Simulation summary

With DFT (PBEsol), we obtain for Ni₂GeSi₂ in I4/mmm a mean density of states in a window of roughly ±0.2 eV centred on E_F of 0.468 states/eV per atom.
With PBEsol+D3(BJ), we obtain for Sb₄SSe₃I₄ in Pm a calculated band gap of 1.2 eV.
With DFT (PBEsol), we obtain for a sheet of TaWS4 (-0.75% uniaxial strain in its plane, at right angles to a shortest lattice vector) a lattice parameter a of 3.237 Å, a unit cell dimension b of 5.571 Å, an average nearest-neighbor distance ⟨d_NN⟩ of 2.411 Å, a thickness d from the bottommost to the topmost atom of 3.127 Å, a shortest Ta–neighbor distance in the first coordination shell of 2.435 Å and a maximum distance from Ta to its first-shell neighbors of 2.449 Å.
Calculations on Be₃HgS₂Se₂ in R3m with PET-OMat-S (machine-learned potential) yield an average volume per atom of 18 Å3/atom.
Calculations on 1T-SnSe2 in P-3m1 with revPBE+D3(BJ) yield a lowest optical phonon frequency at Γ (imaginary shown as negative) of 134.6 1/cm.
Calculations on Cu₂NiPbS₄ in I-4 (uniaxial strain ∥ [001]: -0.8%) with DFT (PBEsol) yield a mean density of states in a window of roughly ±0.2 eV centred on E_F of 0.661 states/eV per atom.
Calculations on Ta₃VO₁₀ in Pm ((001)-plane biaxial strain: +3.6%, cell clamped out of plane) with DFT-LDA (remark: doubtful) yield a conduction-band effective mass of 3.54 m₀.
Calculations on GeSiN2O in P21 with HSE06@PBE yield a calculated smallest valence-to-conduction band gap at the same k-point of 5.399 eV.
Calculations on Ag₂TaNbO₆ in R3 ((11-20) in-plane biaxial strain of +2.4%) with DFT (PBEsol) yield a strain energy E_s of 8.960 meV/atom and an avg. in-plane stress (+ = tension) of 4.920 GPa.
With DFT (r2SCAN), we obtain for Ba₂SnTiO₆ in P4/mmm (external pressure of 2 GPa) (remark: doubtful) a conduction-band effective mass of 0.72 m₀.
Calculations on rock-salt SnTe with DFT (r2SCAN) yield an average volume per atom of 32 Å3/atom. In the lab, it shows a volume of 31.45 Å³/atom (diffraction).
With DFT (PBE), we obtain for CsCu₄Se₃ in P4/mmm a ΔH_f of -0.3 eV/atom.
Calculations on Sr₂Hg₄CdIn in R-3m (uniaxial strain ∥ [1-100]: +1.6%) with DFT (PBEsol) yield a lattice parameter a of 5.275 Å, a unit cell dimension c of 25.61 Å, a density of 9.837 g/cm3, an average nearest-neighbor distance ⟨d_NN⟩ of 3.169 Å, a shortest In–neighbor distance in the first coordination shell of 3.204 Å and a maximum distance from In to its first-shell neighbors of 3.732 Å.
Calculations on La₂WO₆ in I-42m ((001) in-plane biaxial strain of -1%) with CHGNet 0.3.0 (machine-learned potential) yield an average volume per atom of 17 Å3/atom. In experiments on unstrained La2WO6 (Pmn21), the volume is 15.04 Å³/atom (298 K, diffraction).
With DFT (PBE), we obtain for CuPt-ordered In₀.₅Ga₀.₅Sb in R3m (external pressure of 8 GPa) a lowest optical phonon frequency at Γ (imaginary shown as negative) of 20.02 1/cm.
Calculations on fcc Au with DFT (PBEsol) yield a mean density of states in a window of roughly ±0.2 eV centred on E_F of 0.284 states/eV per atom, an average v_F of 13.36 10⁵ m/s, a G_H of 23.98 GPa, a modulus of elasticity (Hill average) of 68.81 GPa, an elastic modulus C11 of 193.4 GPa and an elastic modulus C12 of 166.6 GPa. Experiment gives Au (Fm-3m) a shear modulus of 27 GPa (polycrystal, pure, annealed), a Young's modulus of 78 GPa (isotropic), a C11 of 192.9 GPa (single crystal) and a C12 of 157 GPa (single crystal, 298 K, adiabatic).
Calculations on Sn₃C in P-3m1 with DFT-LDA yield an average volume per atom of 23 Å3/atom.
Calculations on CdZn3O4 in P3m1 (-0.75% biaxial strain in the (0001) plane) with DFT (PBE) yield an average volume per atom of 13 Å3/atom.
Calculations on HfSiC₂ in P6₃mc with PET-OMat-S+D3(BJ) (machine-learned potential) yield a bulk elastic modulus of 167 GPa.
With DFT (r2SCAN), we obtain for ordered Sc₀.₇₅Ga₀.₂₅N in I4/mmm an average volume per atom of 11 Å3/atom.
With PBEsol+D3(BJ), we obtain for wurtzite GaAs a total energy with respect to the NiAs structure type of -225.9 meV/atom.
With DFT (PBE), we obtain for SrMgOS in R3m (external pressure of 8 GPa) a relative volume change of -9.150 %.
With DFT (PBEsol), we obtain for Fe₅Co₃Pd₂ in P4/mmm a magnetization M of 2.0 Bohr magnetons per atom.
With DFT (PBE), we obtain for cubic CsPbF₃ in Pm-3m a hole effective mass (harmonic mean over directions) of 0.378 m₀.
Calculations on La₃Tl in Pm-3m ((001)-plane biaxial strain: +1.5%, cell clamped out of plane) with DFT (PBEsol) yield a mean density of states in a window of roughly ±0.2 eV centred on E_F of 1.417 states/eV per atom, a strain energy E_s of 4.090 meV/atom and an avg. in-plane stress (+ = tension) of 1.354 GPa.
Calculations on Sr₂RuSnO₆ in P4/mmm with DFT (PBE) (remark: doubtful) yield a magnetization M of 0.2 Bohr magnetons per atom.
Calculations on W₃MoGeSi₇ in Cm ((001) in-plane biaxial strain of -1.2%) with DFT (r2SCAN) yield a maximum distance from Ge to its first-shell neighbors of 2.668 Å and an out-of-plane strain ε_⊥ for the (001) orientation of 0.570 %.
With DFT (PBEsol), we obtain for beta-FeB ((001) in-plane biaxial strain of -1.6%) a calculated band gap of 0.0 eV. Experiment gives unstrained FeB (Pnma) a band gap of 0 eV (a metal, no gap).
With GLLB-SC, we obtain for Si₂GeO₆ in C222 (under uniaxial strain of +1.6% in the [100] direction, other dimensions fixed) a calculated smallest valence-to-conduction band gap at the same k-point of 7.720 eV.
With DFT (PBE), we obtain for Ru in Fm-3m an elastic modulus C44 of 239.6 GPa, a Poisson's ratio ν_H in the Hill approximation of 0.249, a polycrystalline P-wave velocity of 6.716 km/s, a polycrystalline shear wave velocity of 3.882 km/s and a θ_D from elastic constants of 534.8 K. In the lab, Ru (A3, P63/mmc) shows a Debye temperature of 580 K. In the lab, Ru (hcp, P63/mmc) shows a Poisson's ratio of 0.25 (298 K, annealed), a longitudinal speed of sound of 6530 m/s (293 K) and a transverse speed of sound of 3740 m/s.
Calculations on B₂AsSb in R3m (uniaxial strain ∥ [0001]: +2%) with DFT (r2SCAN) yield a calculated smallest valence-to-conduction band gap at the same k-point of 1.759 eV.
With EAM (force field), we obtain for FeCoNi in Amm2 ((001) in-plane biaxial strain of -3%) an average volume per atom of 11 Å3/atom.